Within HSE06, Cd1 Hg1 Se7 Zn5 (R3m, #160) is found to have a mean electron effective mass of 0.11 m_e.
Au1 Hf1 Ir1 Sn1 (I-4m2, #119) was studied in PET-OMAD-S (machine-learned potential), where its lowest optical phonon at the zone centre (negative if imaginary) equals 59.13 cm⁻¹.
Within r²SCAN+SOC, In1 Mg2 Nb1 (P4/mmm, #123) is found to have a formation energy of 0.0 eV/atom.
Ba1 Cd1 Ga1 Pd1 (R3m, #160) (+1% uniaxial strain along [0001]) was studied in r2SCAN, where its calculated band gap equals 0.0 eV.
Rb2CdF2I2 (I4/mmm) (-1.5% biaxial strain in the (001) plane) was studied in SevenNet-0+D3(BJ) (machine-learned potential), where its volume equals 28 Å³/atom.
Within r2SCAN, Mo3 Pt2 Ta3 (R32, #155) is found to have a bulk modulus of 259 GPa.
Mo2 O8 W1 (P-3m1, #164) was studied in PBEsol, where its density of states within about 0.4 eV of the Fermi level equals 0.270 states/eV per atom.
Within HSE06+D3(BJ), I2 Se2 Zr1 (C2/m, #12) is found to have a formation energy of -1.2 eV/atom.
Within LDA, F8 Mo1 O1 W1 (Cm, #8) is found to have a net magnetic moment of 0.2 μB/atom.
GaAlB3N5 (R3m) was studied in HSE06 (remark: without LO-TO splitting), where its highest zone-center phonon frequency equals 1258 cm-1.
Cu1 In4 Rh3 (P4/mmm, #123) was studied in HSE06 (remark: without LO-TO splitting), where its highest zone-center phonon frequency equals 189 cm-1.
ordered Na<sub>0.6</sub>Li<sub>0.4</sub>I (Imm2, #44) was studied in PBEsol+D3(BJ), where its formation energy equals -1.6 eV/atom.
Within PET-OMAD-S (machine-learned potential), I6 Sn1 Zr1 (R-3, #148) is found to have a lowest optical phonon at the zone centre (negative if imaginary) of 31.28 cm⁻¹.
Within SCAN, MgTe (Fm-3m) is found to have a volume of 26 Å³/atom. Experiment gives MgTe (P63mc) a volume of 33.00 Å³/atom (diffraction).
Within r2SCAN, B2 Ga1 P3 (P3m1, #156) is found to have a volume of 14 Å³/atom.
Mn1 Te4 Ti1 (P-3m1, #164) (at 1.5 GPa) was studied in MS-B86bl, where its net magnetic moment equals 0.5 μB/atom.
half-Heusler TiPtGe (F-43m) (+1.5% uniaxial strain along [110]) was studied in PBEsol, where its lowest optical phonon at the zone centre (negative if imaginary) equals 192.7 cm⁻¹, its mean electronic relative permittivity equals 19.33 and its long-wavelength refractive index (mean over directions) equals 4.396.
M-fergusonite lutetium niobate was studied in PBEsol+DMFT, where its calculated band gap equals 4.8 eV.
Within r2SCAN, half-Heusler magnesium silver antimonide is found to have a density of states within about 0.2 eV of the Fermi level of 0.122 states/eV per atom, a Drude plasma energy (mean over directions) of 2.487 eV and a resistivity times mean free path, ρλ (mean over directions) of 52.93 10⁻¹⁶ Ω m².
Within Hartree-Fock, Al2 Mg1 Se4 (I-4, #82) is found to have a calculated smallest direct gap of 9.742 eV.
Ag3 Au1 Se2 (R32, #155) was studied in HSE06, where its formation energy equals -0.1 eV/atom. Experimentally, Ag3 Au1 Se2 (I4132) has a formation enthalpy of -77 kJ/mol (at 298 K, by galvanic cell measurements).
Ge1 Pb3 S2 Se4 Sn2 (Amm2, #38) was studied in r2SCAN, where its formation energy equals -0.5 eV/atom.
Within r2SCAN, O2 Pb1 Ti1 Zr1 (Cmcm, #63) (remark: doubtful; without LO-TO splitting) is found to have a highest zone-center phonon frequency of 589 cm-1.
Within HSE06, Ag1 Al2 Na1 S4 (I-4, #82) (-2% biaxial strain in the (001) plane) is found to have a lattice constant a of 5.832 Å, a lattice constant c of 10.31 Å, a density of 2.964 g/cm³, a mean distance to the nearest neighbour of 2.349 Å, a shortest distance from Na to its first shell of neighbours of 2.673 Å and a longest distance from Na to its first shell of neighbours of 2.673 Å.